Simulation summary

crystal; symmetry; case; functional; remark; ω_max(Γ) [cm^-1]; measured
CaIrLa₂; R3m, No. 160; at 6 GPa; PBEsol; without LO-TO splitting; 165; -
InGa2Al3As6; P3m1; +3% biaxial strain in the (0001) plane; PET-OMAD-S+D3(BJ) (machine-learned potential); without LO-TO splitting; 362; -
Ge₄PbSn; Imm2, No. 44; +4.5% shear strain between [010] and [100]; PBEsol; without LO-TO splitting; 268; -
Pt₃Rh; Pm3̄m, No. 221; at 2 GPa; r2SCAN; without LO-TO splitting; 208; -
MgNi₂Pd₃; P3̄m1, No. 164; -; r2SCAN; without LO-TO splitting; 302; -
TaOsP; P-62m; -; PBEsol; without LO-TO splitting; 429; -
W; Pm-3n; +1.5% biaxial strain in the (001) plane; GFN1-xTB (tight binding); without LO-TO splitting; 384; -
BiBr₃Cl₃HgK; P1, No. 1; -; PBEsol; "doubtful: it relaxed to a cell whose proportions differ from the given one's by over 8%; without LO-TO splitting"; 232; -
Al₂As₃Ga₂Sb; Pmm2, No. 25; +1.5% biaxial strain in the (001) plane, other dimensions held; MACE-MPA-0+D3(BJ) (machine-learned potential); without LO-TO splitting; 331; -
AlAs₄BIn₂; R3m, No. 160; -; PBEsol; without LO-TO splitting; 608; -
CsAuF6; R-3m; +0.5% biaxial strain in the (0001) plane; r2SCAN; without LO-TO splitting; 626; unstrained CsAuF6 (R-3): highest zone-centre phonon 640 cm⁻¹ (powder, infrared absorption)
AgCuGaSc; F4̄3m, No. 216; -; HSE06; without LO-TO splitting; 234; -
AgCuSb; F-43m; -; BEEF-vdW; without LO-TO splitting; 162; -
orthorhombic Bi₂S₃; -; +2.4% shear strain between [010] and [100]; PET-OMat-S+D3(BJ) (machine-learned potential); without LO-TO splitting; 296; -
GeSbZn; P3̄m1, No. 164; -; HSE06; without LO-TO splitting; 233; -
Cu₂HgSSeSiTe₂; Cm, No. 8; +3.6% shear strain between [001] and [010]; SOGGA; without LO-TO splitting; 453; -
Zr2Pt2GaSb; I-42d; +2.4% uniaxial strain along [110]; PBEsol; without LO-TO splitting; 230; -
GaO₆Sc₃; Cmc2₁, No. 36; at 12 GPa; r2SCAN; without LO-TO splitting; 755; -
Cu₁₀GeSn; C2/m, No. 12; at 3 GPa; r2SCAN; without LO-TO splitting; 251; -
CsRb2TaSe4; I-42m; on the lattice of CsRb2TaPo4; PBEsol; without LO-TO splitting; 262; -
F₄H₂Hg; C2/m, No. 12; at 6 GPa; r²SCAN+D3(BJ); "doubtful: two programs disagree under rVV10; without LO-TO splitting"; 2055; -
BS₃Y; C2/m, No. 12; +2.25% biaxial strain in the (001) plane; HSE06; without LO-TO splitting; 688; -
Al₃CoIrNiZr₃; P6̄, No. 174; -; PET-OMat-S (machine-learned potential); without LO-TO splitting; 326; -
CdHg₂In₃Sb₃Se₃; Cm, No. 8; -; PBEsol; without LO-TO splitting; 196; -
Ag₂Br₄Pb; C2/m, No. 12; +0.75% biaxial strain in the (010) plane; HSE06; without LO-TO splitting; 151; -
C54 Si₂Ti; -; -1.2% uniaxial strain along [100]; HSE06; without LO-TO splitting; 447; -
HfNbPd₄; Pmmm, No. 47; -; PBEsol; without LO-TO splitting; 207; -
As₂NiPdZn₂; P4̄m2, No. 115; -1.5% uniaxial strain along [100]; PBEsol; without LO-TO splitting; 240; -
Hf₃S₂SeTe₃; R3, No. 146; -; r²SCAN+rVV10; without LO-TO splitting; 278; -
C₂W; R3̄m, No. 166; on the lattice of WB2; MACE-MPA-0 (machine-learned potential); without LO-TO splitting; 764; -
RhSn; P6₃/mmc, No. 194; on the lattice of RhBi; PBEsol; without LO-TO splitting; 177; -
Au₂Nb; I4/mmm, No. 139; -; WC; without LO-TO splitting; 200; -